formula & symmetry & system & measured & method & remark & result \\
\hline
NbSi2CGe2 & P3m1 & - & - & SevenNet-l3i5 (machine-learned potential) & - & volume 16.3 Å³ per atom \\
cobalt vanadium oxide CoVO$_4$ & Cmmm & - & - & PBEsol & - & formation energy per atom -1.85 eV atom⁻¹ \\
BaAl2B2O7 & R32 & +1.5% biaxial strain in the (0001) plane & - & PBEsol & - & volume 15.0 Å³ per atom \\
strontium zirconium tin oxide Sr$_2$ZrSnO$_6$ & P4/m & +0.5% (110) biaxial strain & - & PET-OMat-S (machine-learned potential) & - & volume 14.1 Å³ per atom \\
lithium aluminum cobalt selenide LiAlCo$_4$Se$_8$ & F$\bar{4}$3m & - & - & PBEsol & - & Poisson's ratio (Voigt–Reuss–Hill average) 0.314; aggregate compressional wave velocity V$_P$ 4.744 km s⁻¹; speed of sound (shear waves, polycrystal) 2.471 km s⁻¹; θ$_D$^el 313.1 K \\
lead titanium tin oxide PbTi$_2$SnO$_6$ & P4mm & - & - & MACE-MPA-0 (machine-learned potential) & doubtful: it relaxed to a cell whose proportions differ from the given one's by over 8% & volume 14.6 Å³ per atom \\
ZrCuHg$_2$ intermetallic & F$\bar{4}$3m & - & volume 21.07 Å³/atom (diffraction) & PBEsol & - & volume 18.2 Å³ per atom \\
scandia & P6/mmm & in the Y$_2$O$_3$ lattice & unstrained Sc2O3 (cubic, Ia-3): band gap 6.0 eV & PBE & - & calculated band-gap energy 1.25 eV \\
lithium oxide & Pn$\bar{3}$m & - & - & RPBE & - & calculated lowest direct band-gap energy E$_{dir}$ 3.071 eV \\
ordered GaTe$_{0.25}$Se$_{0.625}$S$_{0.125}$ & P3m1 & - & - & PBE+D3(BJ) & - & mass density 5.023 g cm⁻³; mean distance to the closest neighbouring atom 2.483 Å; unit-cell parameter a 3.838 Å; cell parameter along the c axis 32.13 Å; ⟨d⟩ from the Ga site to its 4 NNs 2.503 Å \\
NbPt2S2Te4 & P3m1 & - & - & r2SCAN & - & density of states N(E) averaged over approximately E$_F$ ± 0.2 eV 0.547 states/eV per atom \\
rock-salt lead telluride & Fm$\bar{3}$m & - & hole mass 0.14 m_e (halite, density-of-states) & PBEsol & - & hole effective mass m$_h$* harmonically averaged over directions 0.123 m0 \\
NaAgPdH4 & P42/mmc & - & - & r2SCAN & doubtful: it includes the strain energy of another functional's geometry & energy difference ΔE with respect to the I$\bar{4}$m2 ordered configuration 1.568 meV/atom \\
Cd1 Cs1 F2 I1 & Pmmm, orthorhombic & - & - & PBE+D3(BJ) & - & effective mass of electrons 0.35 m0 \\
gold scandium oxide AuScO$_2$ & P6$_3$/mmc & -1.5% (0001) biaxial strain & - & HSE06 & doubtful: the step to a band edge, which was taken from another method's bands, may not hold here & calculated band-gap energy 2.97 eV \\
SnPtS2Se2 & Pm & - & - & r2SCAN+rVV10 & doubtful: it includes the strain energy of another functional's geometry & formation energy per atom -0.49 eV atom⁻¹ \\